Relaxed structures from a DFT study of Gd on Te's site in TeO2 (P41212)

They can include metastable forms and reference structures, such as a clean host or a free molecule. Learned potentials proposed many of the starting structures, and made any amorphous part.

A periodic cell (GdO32Te15, charge -1), relaxed in r2SCAN with forces of up to 0.18 eV/Å left:
48
Lattice="-9.6885 0 0 0 -9.6885 0 -4.8443 -4.8443 7.7035" pbc="T T T"
Te -9.514 -4.723 0.018
Te -4.676 -4.677 0
Gd -0.129 -0.131 0.001
O -8.067 -6.06 0.523
O -7.944 -1.298 0.504
O -2.906 -1.063 0.473
O -3.12 -5.949 0.586
O -4.157 -3.458 1.349
O -4.184 -8.388 1.394
O -8.992 -8.463 1.546
O -8.963 -3.64 1.459
Te -7.585 -7.274 1.93
Te -7.354 -2.326 1.921
Te -2.518 -2.271 1.893
Te -2.577 -7.111 1.968
O -10.808 -10.383 2.325
O -10.899 -5.548 2.417
O -6.118 -10.327 2.458
O -6.085 -5.467 2.473
O -8.492 -11.474 3.332
O -3.64 -11.373 3.284
O -8.52 -6.581 3.434
O -3.67 -6.569 3.399
Te -9.737 -9.858 3.835
Te -4.968 -9.812 3.852
Te -9.815 -4.97 3.851
Te -5.013 -4.895 3.866
O -11.41 -8.512 4.307
O -11.426 -3.674 4.271
O -6.528 -8.483 4.418
O -6.626 -3.647 4.374
O -5.481 -10.962 5.248
O -10.311 -10.926 5.23
O -10.392 -6.052 5.289
O -5.539 -5.962 5.379
Te -11.954 -7.42 5.737
Te -12.119 -12.427 5.774
Te -7.171 -12.195 5.783
Te -7.114 -7.362 5.809
O -13.308 -4.147 6.156
O -8.486 -4.116 6.246
O -13.231 -9.028 6.311
O -8.301 -9.002 6.355
O -10.791 -7.963 7.119
O -10.907 -12.91 7.182
O -6.142 -12.79 7.2
O -5.907 -7.749 7.229
Te -9.57 -14.358 7.686

A periodic cell (GdO32Te15, charge +1), relaxed in r2SCAN with forces of up to 0.17 eV/Å left:
48
Lattice="-9.6885 0 0 0 -9.6885 0 -4.8443 -4.8443 7.7035" pbc="T T T"
Te -9.518 -4.708 0.031
Te -4.646 -4.725 0.027
Gd -0.326 -0.38 0.135
O -8.176 -6.152 0.537
O -8.023 -1.271 0.474
O -2.849 -1.081 0.545
O -3.071 -5.967 0.59
O -4.19 -8.378 1.432
O -4.183 -3.474 1.382
O -8.936 -3.643 1.478
O -9.135 -8.569 1.748
Te -7.665 -7.341 1.936
Te -2.574 -2.362 1.938
Te -7.333 -2.305 1.859
Te -2.561 -7.116 1.993
O -6.08 -10.287 2.329
O -10.749 -10.486 2.391
O -6.034 -5.563 2.457
O -10.929 -5.544 2.454
O -3.632 -11.334 3.307
O -8.352 -11.426 3.381
O -3.625 -6.62 3.446
O -8.53 -6.549 3.443
Te -4.974 -9.738 3.744
Te -9.684 -9.792 3.783
Te -9.814 -5.012 3.874
Te -5.011 -4.969 3.868
O -11.377 -8.588 4.307
O -6.621 -3.649 4.251
O -6.573 -8.485 4.369
O -11.574 -3.725 4.41
O -5.535 -10.918 5.113
O -10.278 -11.023 5.208
O -10.369 -6.097 5.306
O -5.571 -5.997 5.396
Te -7.078 -12.129 5.593
Te -11.858 -12.099 5.705
Te -11.931 -7.478 5.747
Te -7.13 -7.389 5.796
O -4.481 -13.332 6.335
O -13.203 -9.083 6.322
O -8.277 -9.057 6.374
O -8.301 -4.061 6.36
O -5.715 -12.792 6.933
O -10.774 -8.01 7.13
O -10.945 -12.921 7.153
O -5.902 -7.731 7.234
Te -9.498 -14.328 7.684

A periodic cell (GdO32Te15, charge +3), relaxed in r2SCAN with forces of up to 0.26 eV/Å left:
48
Lattice="-9.6885 0 0 0 -9.6885 0 -4.8443 -4.8443 7.7035" pbc="T T T"
Te -4.756 -4.757 0.001
Gd -0.481 -0.485 0.001
Te -9.444 -4.73 0.078
O -3.008 -1.151 0.475
O -8.075 -1.114 0.481
O -3.031 -5.798 0.562
O -8.225 -6.24 0.795
O -4.254 -8.169 1.249
O -8.959 -3.555 1.479
O -4.332 -3.594 1.464
Te -2.62 -6.975 1.949
Te -2.687 -2.439 1.861
Te -7.412 -2.157 1.87
O -10.915 -10.49 2.218
Te -7.489 -7.249 2.216
O -6.102 -10.29 2.41
O -9.035 -8.769 2.398
O -10.769 -5.637 2.388
O -6.011 -5.637 2.554
O -3.678 -11.431 3.316
O -8.482 -11.273 3.411
O -3.596 -6.244 3.467
Te -9.88 -9.915 3.642
O -8.37 -6.498 3.684
Te -4.993 -9.835 3.857
Te -9.783 -4.938 3.852
O -11.34 -3.522 4.02
Te -5.071 -5.037 4.059
O -11.086 -8.44 4.237
O -6.43 -3.639 4.293
O -6.588 -8.523 4.393
O -10.481 -10.853 5.149
O -5.447 -10.948 5.3
O -10.483 -5.924 5.315
O -3.924 -4.189 5.3
Te -12.095 -12.332 5.488
O -5.644 -6.069 5.485
Te -7.003 -12.261 5.837
Te -11.82 -7.463 5.755
Te -7.283 -7.527 5.845
O -8.434 -9.171 6.248
O -8.401 -4.119 6.227
O -13.013 -9.098 6.458
O -11.087 -13.068 6.909
O -10.642 -7.875 7.142
O -5.958 -12.925 7.225
O -5.995 -7.841 7.233
Te -9.576 -14.288 7.629

A periodic cell (GdO32Te15, atomic moments summing to 0.9 μB), relaxed in r2SCAN with forces of up to 0.23 eV/Å left:
48
Lattice="-9.6885 0 0 0 -9.6885 0 -4.8443 -4.8443 7.7035" pbc="T T T"
Te -9.517 -4.724 0.011
Te -4.677 -4.679 0.002
Gd -0.161 -0.135 0.013
O -8.124 -6.148 0.549
O -7.952 -1.272 0.481
O -2.922 -1.081 0.482
O -3.127 -5.917 0.614
O -4.184 -8.386 1.401
O -8.93 -3.654 1.446
O -4.197 -3.443 1.352
O -8.989 -8.557 1.714
Te -7.358 -2.296 1.903
Te -2.551 -2.307 1.898
Te -7.558 -7.279 1.98
Te -2.574 -7.1 1.976
O -10.846 -10.373 2.283
O -6.106 -10.326 2.447
O -10.878 -5.556 2.422
O -6.096 -5.543 2.496
O -8.513 -11.424 3.306
O -3.634 -11.393 3.317
O -3.65 -6.572 3.426
O -8.5 -6.595 3.476
Te -9.785 -9.845 3.768
Te -4.966 -9.813 3.852
Te -9.796 -4.986 3.855
Te -5.024 -4.916 3.881
O -11.389 -8.483 4.26
O -11.42 -3.679 4.256
O -6.533 -8.476 4.401
O -6.62 -3.65 4.37
O -5.492 -10.958 5.25
O -10.44 -10.906 5.178
O -10.396 -6.052 5.295
O -5.529 -5.954 5.415
Te -11.943 -7.419 5.726
Te -12.055 -12.418 5.754
Te -7.149 -12.193 5.784
Te -7.122 -7.383 5.816
O -13.349 -4.062 6.127
O -13.207 -9.062 6.311
O -8.305 -9.026 6.343
O -8.466 -4.122 6.261
O -10.78 -7.971 7.1
O -10.902 -12.929 7.167
O -6.122 -12.78 7.209
O -5.909 -7.776 7.232
Te -9.536 -14.377 7.701

A periodic cell (GdO32Te15, charge +2, atomic moments summing to 0.8 μB), relaxed in r2SCAN with forces of up to 0.44 eV/Å left:
48
Lattice="-9.6885 0 0 0 -9.6885 0 -4.8443 -4.8443 7.7035" pbc="T T T"
Te -9.492 -4.722 0.009
O -7.761 -5.871 0.415
O -3.138 -5.959 0.549
O -2.984 -1.156 0.479
O -8.715 -8.416 0.62
O -8.16 -1.292 0.569
O -4.113 -8.445 1.422
O -4.209 -3.522 1.401
O -9.041 -3.668 1.493
Te -7.233 -6.948 1.884
Te -2.641 -2.382 1.917
Te -7.428 -2.315 1.925
Te -2.608 -7.064 1.984
O -10.804 -10.339 2.285
O -6.142 -10.372 2.429
O -11.139 -5.4 2.528
O -6.107 -5.42 2.486
O -8.672 -6.632 3.031
O -3.651 -11.431 3.344
O -8.538 -11.463 3.376
O -3.814 -6.604 3.366
Te -5.012 -9.859 3.85
Te -9.742 -9.827 3.755
Te -9.86 -5.016 3.849
Te -4.981 -4.9 3.943
O -11.447 -8.661 4.334
O -6.618 -3.696 4.323
O -6.586 -8.5 4.357
O -11.475 -3.828 4.666
O -10.262 -10.952 5.212
O -10.243 -6.297 5.17
O -5.524 -10.989 5.27
O -5.494 -5.962 5.414
Te -11.908 -7.453 5.713
Te -7.159 -12.274 5.772
Te -11.791 -12.077 5.813
Te -7.225 -7.488 5.782
O -8.514 -4.197 6.206
O -8.367 -9.054 6.298
O -13.292 -8.956 6.277
O -13.263 -13.557 7.076
O -6.14 -13.006 7.131
O -10.805 -7.983 7.15
O -6.002 -7.829 7.222
O -10.718 -12.606 7.284
Te -9.566 -14.337 7.692
Te -9.552 -9.551 7.701
Gd -5.352 -5.353 7.701

A periodic cell (GdO32Te15, charge +3), relaxed in r2SCAN with forces of up to 0.28 eV/Å left:
48
Lattice="-9.6885 0 0 0 -9.6885 0 -4.8443 -4.8443 7.7035" pbc="T T T"
Te -9.418 -4.712 0.036
O -3.09 -1.166 0.434
O -8.033 -1.109 0.414
O -3.024 -5.8 0.521
O -8.238 -6.235 0.726
O -4.241 -8.162 1.21
O -8.914 -3.551 1.439
O -4.353 -3.633 1.521
Te -2.694 -2.412 1.831
Te -7.378 -2.141 1.821
Te -2.609 -6.976 1.908
O -10.922 -10.471 2.13
Te -7.493 -7.225 2.161
O -9.043 -8.754 2.314
O -10.77 -5.612 2.342
O -6.095 -10.257 2.383
O -6.029 -5.634 2.487
O -3.655 -11.387 3.295
O -8.484 -11.25 3.333
O -3.605 -6.24 3.406
Te -9.884 -9.896 3.558
O -8.386 -6.487 3.626
Te -4.999 -9.788 3.836
Te -9.782 -4.92 3.804
Te -5.061 -4.996 3.965
O -11.325 -3.483 3.959
O -11.059 -8.41 4.183
O -6.425 -3.604 4.219
O -6.599 -8.503 4.37
O -10.449 -10.819 5.081
O -3.913 -4.147 5.223
O -5.453 -10.92 5.265
O -10.482 -5.9 5.274
Te -12.1 -12.304 5.43
O -5.628 -6.022 5.398
Te -11.794 -7.452 5.717
Te -6.999 -12.253 5.785
Te -7.272 -7.471 5.817
O -8.386 -4.118 6.195
O -8.38 -9.102 6.298
O -12.987 -9.095 6.413
O -11.079 -13.036 6.843
O -10.624 -7.852 7.118
O -5.942 -12.917 7.16
O -5.957 -7.738 7.188
Te -9.579 -14.278 7.589
Gd -5.266 -5.322 7.619
Te -9.583 -9.587 7.693

A periodic cell (GdO32Te15, charge +1), relaxed in r2SCAN with forces of up to 0.21 eV/Å left:
48
Lattice="-9.6885 0 0 0 -9.6885 0 -4.8443 -4.8443 7.7035" pbc="T T T"
Te -9.454 -4.686 0.044
O -3.102 -1.235 0.432
O -3.117 -5.962 0.532
O -7.907 -1.2 0.459
O -8.264 -6.247 0.705
O -4.165 -8.406 1.385
O -4.311 -3.606 1.369
O -8.882 -3.598 1.468
Te -2.587 -7.101 1.932
Te -2.709 -2.426 1.858
Te -7.328 -2.209 1.898
O -10.975 -10.486 2.163
Te -7.426 -7.112 2.182
O -9.061 -8.788 2.296
O -10.904 -5.509 2.424
O -6.145 -10.266 2.473
O -6.14 -5.579 2.482
O -3.76 -11.464 3.274
O -8.527 -11.311 3.291
O -3.685 -6.566 3.373
Te -9.883 -9.893 3.541
O -8.467 -6.478 3.598
Te -4.968 -9.835 3.88
Te -9.86 -4.869 3.856
Te -5.012 -4.892 3.87
O -11.153 -8.423 4.128
O -6.617 -3.63 4.325
O -11.413 -3.526 4.263
O -6.493 -8.411 4.399
O -10.173 -10.653 5.176
O -5.505 -10.945 5.295
O -10.488 -5.945 5.288
O -5.538 -5.92 5.367
Te -11.839 -7.45 5.668
Te -12.187 -12.438 5.814
Te -7.138 -12.267 5.827
Te -7.146 -7.368 5.839
O -13.33 -4.197 6.102
O -8.477 -4.167 6.249
O -13.053 -9.117 6.394
O -8.173 -9.03 6.377
O -10.629 -7.924 7.005
O -10.896 -12.846 7.148
O -6.088 -12.92 7.211
O -5.826 -7.649 7.207
Te -9.514 -9.589 7.587
Gd -5.052 -5.187 7.581
Te -9.602 -14.359 7.679

A periodic cell (GdO64Te31, charge -1), relaxed in r2SCAN:
96
Lattice="0 9.6885 -7.7035 9.6885 0 -7.7035 -9.6885 0 -7.7035" pbc="T T T"
O -1.127 8.955 -20.833
O 1.188 7.89 -19.74
Te -0.09 9.497 -19.33
O -0.726 8.381 -17.944
O 4.117 8.378 -17.87
Te -2.291 7.114 -17.35
Te 2.52 7.067 -17.328
O -3.564 5.494 -16.81
O 1.257 5.463 -16.78
O -1.15 6.616 -15.944
O 3.687 6.56 -15.935
Te 0.109 4.946 -15.379
Te -4.703 4.985 -15.407
O 1.597 3.592 -14.881
O -3.098 3.714 -14.877
O -8.018 8.327 -14.886
O -3.073 8.536 -14.87
O 1.694 8.492 -14.864
O 6.712 8.561 -14.946
O -4.193 6.121 -14.003
O 0.644 6.071 -13.96
O 5.5 6.154 -14.044
O 0.654 1.202 -13.85
Te 2.093 2.376 -13.504
Te -2.56 2.544 -13.503
Te -7.391 7.319 -13.47
Te -2.575 7.397 -13.463
Te 7.096 7.355 -13.515
Te 2.224 7.393 -13.43
O 3.575 4.235 -13.021
O -6.146 8.965 -13.006
O 3.566 8.992 -12.997
O -6.157 4.101 -12.938
O -1.256 4.126 -12.938
O -1.31 8.963 -12.869
O -3.697 3.054 -12.091
O 5.944 3.056 -12.082
O -3.736 7.904 -12.061
O 6.042 7.996 -12.114
O 1.173 3.091 -11.979
O 1.128 7.948 -12
Te 4.643 4.686 -11.589
Te -5.028 9.498 -11.577
Te 4.647 9.587 -11.573
Te -5.003 4.642 -11.522
Te -0.101 4.646 -11.539
Te 9.497 4.661 -11.534
Te -0.192 9.598 -11.485
O -1.74 1.131 -11.111
O 3.036 1.093 -11.054
O 7.906 5.955 -11.051
O -6.631 5.947 -11.029
O -1.691 6.044 -10.999
O 3.057 5.996 -11.021
O 4.101 3.534 -10.171
O 4.127 8.435 -10.172
O 8.964 3.544 -10.103
O -5.454 3.577 -10.087
O -0.697 3.569 -10.112
O -0.734 8.563 -9.981
Te -2.294 2.225 -9.68
Te 2.536 2.245 -9.655
Te -7.312 2.092 -9.606
Te 7.321 2.297 -9.639
Te -2.332 7.096 -9.596
Te 2.546 7.129 -9.606
O -3.615 0.643 -9.15
O 6.008 0.641 -9.216
O 1.238 0.615 -9.113
O -3.532 5.498 -9.068
O 1.264 5.511 -9.057
O -6.094 1.598 -8.23
O -1.193 1.695 -8.247
O 3.654 1.687 -8.227
O 8.331 1.67 -8.225
O 3.718 6.592 -8.234
O -1.124 6.712 -8.167
Te -4.741 0.107 -7.732
Te 0.106 0.104 -7.704
Te 4.954 0.131 -7.746
Te -4.738 4.949 -7.705
Te 0.134 4.953 -7.663
Gd -0.184 9.503 -7.704
O -3.129 3.684 -7.176
O 1.687 3.651 -7.181
O 0.616 1.235 -6.294
O -4.224 1.253 -6.33
O 5.512 1.259 -6.349
O 0.643 6.005 -6.191
Te -2.622 2.519 -5.782
Te 2.245 2.534 -5.751
O -1.313 4.117 -5.24
O 1.091 3.034 -4.354
O -1.797 1.19 -3.371
O 3.093 1.175 -3.429
O 1.206 0.651 -1.556

A periodic cell (GdO64Te31, charge +1), relaxed in r2SCAN with forces of up to 0.11 eV/Å left:
96
Lattice="0 9.6885 -7.7035 9.6885 0 -7.7035 -9.6885 0 -7.7035" pbc="T T T"
O -1.244 8.878 -20.992
O 1.192 8.086 -19.741
Te -0.201 9.471 -19.569
O -1.682 6.014 -18.748
O -0.643 8.597 -17.996
O 4.094 8.445 -17.893
Te 2.575 7.04 -17.319
Te -2.254 7.077 -17.304
O -3.506 5.563 -16.82
O 1.441 5.363 -16.668
O -0.992 6.615 -15.996
O 3.85 6.553 -16.021
O -5.921 6.629 -15.934
Te -4.67 5.02 -15.401
Te 0.177 4.924 -15.34
O 6.54 8.389 -14.994
O -3.056 3.74 -14.915
O -7.961 8.459 -14.879
O -2.966 8.503 -14.927
O 1.762 8.455 -14.92
O 1.492 3.374 -14.703
O 5.422 5.994 -14.009
O -4.148 6.135 -14.003
O 0.739 6.034 -13.925
Te 6.982 7.222 -13.556
Te -2.518 2.58 -13.531
Te -2.508 7.433 -13.458
Te -7.332 7.458 -13.468
Te 2.293 7.417 -13.434
Te 2.308 2.528 -13.225
O 0.65 0.927 -13.064
O -6.113 4.125 -12.95
O 3.566 4.107 -12.981
O 3.571 9.045 -13.006
O -6.109 9.059 -13.008
O -1.187 4.16 -12.924
O -1.267 9.005 -12.914
O -3.651 3.074 -12.112
O 5.969 3.071 -12.118
O 5.997 7.915 -12.129
O -3.706 7.961 -12.091
O 1.163 7.969 -12.034
O 1.293 3.249 -11.819
Te -4.954 4.69 -11.551
Te 4.717 4.682 -11.573
Te -4.965 9.54 -11.574
Te 4.691 9.588 -11.591
Te -0.103 4.775 -11.514
Te -0.135 9.638 -11.543
O -1.434 1.241 -11.256
O -6.508 1.21 -11.11
O 3.129 1.271 -11.069
O -6.614 5.993 -11.088
O 3.126 6.003 -11.047
O -1.704 6.095 -11.021
O 4.181 8.45 -10.173
O 4.213 3.618 -10.123
O 9.004 3.561 -10.064
O -5.384 3.678 -10.069
O -0.676 3.677 -10.079
O -0.703 8.603 -10.048
Te -2.137 2.25 -9.724
Te -7.239 2.07 -9.555
Te 2.58 2.307 -9.592
Te 7.394 2.261 -9.61
Te -2.349 7.133 -9.596
Te 2.617 7.143 -9.631
O -8.393 0.627 -9.208
O -3.471 0.646 -9.189
O 1.386 0.648 -9.157
O 6.084 0.594 -9.201
O -3.394 5.476 -9.043
O 1.324 5.552 -9.028
O -1.041 1.734 -8.311
O -5.944 1.625 -8.238
O 8.427 1.596 -8.216
O 3.762 1.784 -8.208
O -1.064 6.87 -8.202
Gd -0.197 9.336 -7.868
Te -4.627 0.122 -7.785
Te 0.223 0.109 -7.763
Te 4.961 0.141 -7.753
Te -4.701 4.88 -7.805
Te 0.205 5.021 -7.617
O -3.062 3.644 -7.236
O 1.693 3.696 -7.125
O 5.628 1.215 -6.354
O -4.116 1.229 -6.338
O 0.714 1.206 -6.323
O 0.702 6.122 -6.176
Te -2.563 2.524 -5.798
Te 2.296 2.556 -5.726
O -1.267 4.14 -5.22
O 1.127 3.011 -4.324
Te -0.13 4.642 -3.81
O -1.738 1.218 -3.395

A periodic cell (GdO64Te31, atomic moments summing to 0.9 μB), relaxed in r2SCAN with forces of up to 0.15 eV/Å left:
96
Lattice="0 9.6885 -7.7035 9.6885 0 -7.7035 -9.6885 0 -7.7035" pbc="T T T"
O -1.107 8.966 -20.837
O 1.209 7.921 -19.756
Te -0.062 9.514 -19.337
O -0.715 8.385 -17.966
O 4.108 8.397 -17.877
Te -2.259 7.115 -17.352
Te 2.532 7.083 -17.335
O -3.539 5.5 -16.79
O 1.282 5.458 -16.803
O -1.104 6.624 -15.956
O 3.706 6.565 -15.957
Te 0.124 4.943 -15.405
Te -4.696 4.992 -15.408
Te 4.965 4.968 -15.384
Gd 9.464 9.521 -15.381
O 1.631 3.56 -14.958
O -3.109 3.727 -14.858
O -8.029 8.357 -14.921
O -3.071 8.514 -14.858
O 1.699 8.491 -14.861
O 6.753 8.586 -14.946
O 5.511 6.204 -14.053
O 0.678 6.034 -13.966
O -4.211 6.113 -13.971
O 0.664 1.206 -13.845
Te 2.106 2.382 -13.532
Te -2.578 2.564 -13.481
Te -7.391 7.351 -13.505
Te 7.127 7.358 -13.534
Te -2.579 7.375 -13.429
Te 2.233 7.388 -13.427
O 3.626 4.256 -13.064
O -6.173 4.116 -12.955
O -6.129 8.989 -13.035
O 3.587 8.986 -12.996
O -1.279 4.147 -12.93
O -1.334 8.95 -12.842
O -3.732 3.083 -12.073
O 5.97 3.064 -12.071
O 6.072 7.987 -12.112
O 1.191 3.136 -12.023
O -3.75 7.89 -12.047
O 1.127 7.941 -12.009
Te -5.055 4.665 -11.552
Te -0.098 4.662 -11.554
Te 4.66 4.692 -11.597
Te -5.031 9.513 -11.588
Te 4.712 9.535 -11.594
Te 9.518 4.674 -11.517
Te -0.197 9.606 -11.486
O 3.033 1.101 -11.078
O -6.537 1.19 -11.14
O -1.731 1.152 -11.119
O 7.925 5.947 -11.053
O -6.629 5.978 -11.067
O 3.063 5.989 -11.03
O -1.697 6.065 -11.002
O 4.099 3.529 -10.197
O 4.153 8.428 -10.18
O -5.59 3.611 -10.082
O -0.676 3.574 -10.124
O 8.988 3.561 -10.085
O -0.715 8.596 -9.952
Te -2.254 2.243 -9.678
Te 2.544 2.253 -9.673
Te -7.2 2.096 -9.629
Te 7.331 2.316 -9.637
Te -2.341 7.095 -9.585
Te 2.557 7.121 -9.613
O 6.02 0.66 -9.224
O -3.556 0.625 -9.139
O 1.265 0.608 -9.106
O -3.531 5.489 -9.079
O 1.285 5.515 -9.044
O -6.046 1.603 -8.24
O -1.147 1.717 -8.248
O 3.666 1.7 -8.244
O 8.331 1.688 -8.215
O 3.738 6.606 -8.239
O -1.125 6.718 -8.161
Te 4.956 0.156 -7.761
Te -4.662 0.08 -7.717
Te 0.124 0.104 -7.708
Te 0.14 4.961 -7.656
O 1.669 3.645 -7.158
O -3.117 3.72 -7.149
O 5.507 1.271 -6.351
O 0.621 1.229 -6.274
O -4.183 1.251 -6.329
O 0.65 6.026 -6.195
Te -2.595 2.54 -5.771
Te 2.224 2.506 -5.752
O -1.269 4.111 -5.234
O 1.13 3.015 -4.302
O -1.779 1.213 -3.373
O 1.19 0.775 -1.571

A periodic cell (GdO64Te31, charge +2, atomic moments summing to 0.8 μB), relaxed in r2SCAN:
96
Lattice="0 9.6885 -7.7035 9.6885 0 -7.7035 -9.6885 0 -7.7035" pbc="T T T"
O -1.088 8.988 -20.805
O 1.189 7.854 -19.688
Te -0.062 9.474 -19.272
O -0.673 8.384 -17.88
O 4.145 8.391 -17.886
Te 2.581 7.107 -17.355
Te -2.296 7.107 -17.326
O -3.628 5.529 -16.843
O 1.249 5.529 -16.845
O 3.736 6.574 -15.956
O -1.177 6.543 -15.916
O -5.991 6.603 -15.86
Te -4.72 4.966 -15.407
Te 0.165 5.004 -15.406
O -3.085 3.694 -14.954
O 1.932 3.819 -14.955
O -3.145 8.509 -14.899
O 1.732 8.558 -14.869
O 6.76 8.553 -14.929
O 0.969 1.249 -14.774
O -8.169 8.341 -14.831
O -4.157 6.057 -13.97
O 0.659 6.13 -13.979
O 5.485 6.191 -14.014
Te -2.566 2.575 -13.534
Te 2.497 2.736 -13.525
Te -7.43 7.33 -13.473
Te 7.065 7.342 -13.472
Te -2.581 7.391 -13.487
Te 2.229 7.461 -13.418
O -6.132 4.172 -13.003
O -1.326 4.213 -12.977
O -6.155 8.977 -13.016
O 3.573 4.279 -12.922
O -1.305 9.015 -12.934
O 3.492 9.084 -12.897
O 1.086 3.021 -12.315
O -3.719 3.098 -12.137
O 5.931 3.112 -12.081
O -3.719 7.884 -12.07
O 6.009 8.043 -12.107
O 1.083 7.973 -12.013
Te -4.967 4.738 -11.663
Te -0.109 4.651 -11.611
Te -5.013 9.509 -11.606
Te 9.51 4.675 -11.505
Te -0.213 9.625 -11.543
Te 4.652 9.579 -11.5
Te 4.739 4.721 -11.448
O -1.713 1.084 -11.098
O 3.085 1.143 -11.064
O -6.574 5.932 -11.03
O -1.643 6.009 -11.004
O 3.1 5.971 -10.973
O 7.887 5.97 -11.041
O -6.666 1.087 -10.797
O -0.603 3.492 -10.213
O -5.408 3.574 -10.187
O 8.978 3.534 -10.094
O 4.173 3.557 -10.106
O 4.214 8.364 -10.133
O -0.7 8.6 -10.009
Te -2.226 2.228 -9.692
Te 2.53 2.22 -9.635
Te 7.333 2.258 -9.637
Te -6.95 2.496 -9.585
Te -2.345 7.064 -9.639
Te 2.577 7.122 -9.576
O 5.979 0.637 -9.228
O 1.263 0.639 -9.13
O -3.555 0.658 -9.131
O -3.495 5.483 -9.096
O 1.271 5.538 -9.057
O -8.437 0.966 -8.336
O 8.345 1.518 -8.28
O -1.127 1.732 -8.243
O 3.632 1.685 -8.191
O -5.867 1.931 -8.156
O -1.132 6.759 -8.183
Te 0.128 0.126 -7.704
Te -4.682 0.164 -7.705
Te 4.946 0.155 -7.74
Te 0.158 4.944 -7.668
Te -4.691 4.996 -7.704
Gd -0.507 9.179 -7.704
O 1.686 3.628 -7.217
O -3.114 3.733 -7.155
O -4.158 1.246 -6.265
O 0.642 1.259 -6.277
O 5.539 1.268 -6.349
O 0.639 5.975 -6.179
Te 2.222 2.528 -5.772
Te -2.581 2.58 -5.755
O -1.299 4.145 -5.223
O 1.143 3.083 -4.344
O -1.832 1.189 -3.423

A periodic cell (GdO32Te15, charge +2, atomic moments summing to 0.9 μB), relaxed in r2SCAN with forces of up to 0.48 eV/Å left:
48
Lattice="-9.6885 0 0 0 -9.6885 0 -4.8443 -4.8443 7.7035" pbc="T T T"
Te -9.493 -4.717 0.033
Gd -0.381 -0.497 0.234
O -8.028 -1.264 0.522
O -8.233 -6.235 0.581
O -3.087 -5.96 0.568
O -2.826 -1.119 0.577
O -4.17 -8.393 1.442
O -4.221 -3.498 1.393
O -8.882 -3.657 1.479
Te -7.267 -2.332 1.846
O -9.195 -8.621 1.875
Te -7.628 -7.334 2.001
Te -2.575 -7.11 1.966
Te -2.617 -2.424 1.966
O -6.062 -10.287 2.312
O -10.713 -10.556 2.445
O -10.928 -5.532 2.441
O -6.099 -5.667 2.477
O -3.65 -11.374 3.339
O -8.25 -11.454 3.433
O -3.647 -6.6 3.425
O -8.547 -6.61 3.492
Te -4.966 -9.774 3.745
Te -9.7 -9.624 3.721
Te -5.032 -5.008 3.834
Te -9.811 -5.011 3.858
O -11.365 -8.537 4.24
O -6.678 -3.689 4.201
O -6.532 -8.452 4.37
O -11.476 -3.66 4.361
O -5.634 -10.953 5.083
Te -7.29 -12.049 5.347
O -10.258 -10.943 5.259
O -10.423 -6.062 5.298
O -5.512 -5.951 5.428
Te -11.752 -12.057 5.686
Te -11.917 -7.459 5.737
Te -7.107 -7.387 5.816
O -13.14 -9.139 6.338
O -8.304 -4.068 6.335
O -4.657 -13.259 6.432
O -8.233 -9.035 6.379
O -5.865 -12.909 6.921
O -10.735 -7.982 7.09
O -10.901 -12.912 7.157
O -5.849 -7.723 7.235
Te -9.493 -14.319 7.669
Te -9.479 -9.566 7.69

A periodic cell (GdO32Te15, charge +2, atomic moments summing to 0.9 μB), relaxed in r2SCAN with forces of up to 0.23 eV/Å left:
48
Lattice="-9.6885 0 0 0 -9.6885 0 -4.8443 -4.8443 7.7035" pbc="T T T"
Te -9.447 -4.721 0.055
O -3.026 -1.167 0.44
O -8.032 -1.144 0.491
O -3.059 -5.866 0.553
O -8.21 -6.217 0.719
O -4.237 -8.27 1.301
O -4.31 -3.569 1.362
O -8.923 -3.589 1.469
Te -2.687 -2.418 1.849
Te -2.59 -7.038 1.933
Te -7.377 -2.184 1.885
O -10.935 -10.498 2.183
Te -7.385 -7.093 2.197
O -6.13 -10.276 2.443
O -10.824 -5.601 2.396
O -9.002 -8.781 2.46
O -6.051 -5.644 2.502
O -3.732 -11.466 3.287
O -8.513 -11.355 3.357
O -3.616 -6.435 3.432
Te -9.884 -9.937 3.613
O -8.384 -6.401 3.623
Te -4.979 -9.84 3.865
Te -9.839 -4.901 3.857
Te -4.996 -4.921 3.982
O -11.169 -8.465 4.18
O -11.447 -3.574 4.163
O -6.53 -3.641 4.347
O -6.518 -8.461 4.394
O -10.312 -10.789 5.186
O -5.482 -10.965 5.289
O -10.479 -5.966 5.287
O -5.591 -5.996 5.388
Te -12.226 -12.448 5.67
Te -11.847 -7.472 5.683
Te -7.094 -12.245 5.84
Te -7.224 -7.461 5.832
O -3.851 -4.204 5.753
O -8.503 -4.096 6.224
O -8.287 -9.117 6.287
O -13.057 -9.124 6.403
O -10.641 -7.926 7.037
O -11.093 -13.039 7.067
O -6.07 -12.916 7.242
O -5.917 -7.716 7.213
Te -9.557 -9.59 7.626
Gd -5.21 -5.289 7.603
Te -9.605 -14.336 7.662

A periodic cell (GdO32Te15, charge +2, net moment 1 μB), relaxed in HSE06 with forces of up to 0.26 eV/Å left:
48
Lattice="-9.6885 0 0 0 -9.6885 0 -4.8443 -4.8443 7.7035" pbc="T T T"
Te -9.463 -4.707 0.011
O -7.774 -5.865 0.425
O -2.997 -1.169 0.483
O -8.7 -8.426 0.616
O -3.153 -5.951 0.552
O -8.141 -1.309 0.55
O -4.097 -8.445 1.418
O -4.209 -3.529 1.397
O -9.032 -3.663 1.492
Te -7.244 -6.926 1.888
Te -2.67 -2.378 1.911
Te -7.441 -2.3 1.92
Te -2.625 -7.047 1.981
O -10.801 -10.353 2.296
O -6.137 -10.387 2.43
O -11.127 -5.413 2.525
O -6.119 -5.426 2.495
O -8.666 -6.618 3.04
O -3.657 -11.428 3.341
O -8.533 -11.448 3.372
O -3.812 -6.581 3.358
Te -9.753 -9.846 3.756
Te -9.866 -5.023 3.849
Te -5.03 -9.875 3.851
Te -5 -4.91 3.943
O -11.424 -8.659 4.341
O -6.603 -3.691 4.328
O -6.583 -8.503 4.359
O -11.462 -3.823 4.657
O -10.268 -10.965 5.204
O -10.256 -6.284 5.172
O -5.54 -10.984 5.27
O -5.506 -5.959 5.403
Te -11.891 -7.469 5.717
Te -7.144 -12.286 5.779
Te -11.769 -12.089 5.81
Te -7.221 -7.515 5.787
O -8.508 -4.188 6.206
O -8.374 -9.052 6.301
O -13.29 -8.941 6.28
O -13.272 -13.544 7.081
O -10.796 -7.997 7.147
O -6.156 -12.987 7.15
O -6.014 -7.842 7.216
O -10.711 -12.62 7.274
Te -9.551 -14.308 7.688
Te -9.546 -9.546 7.701
Gd -5.354 -5.355 7.701
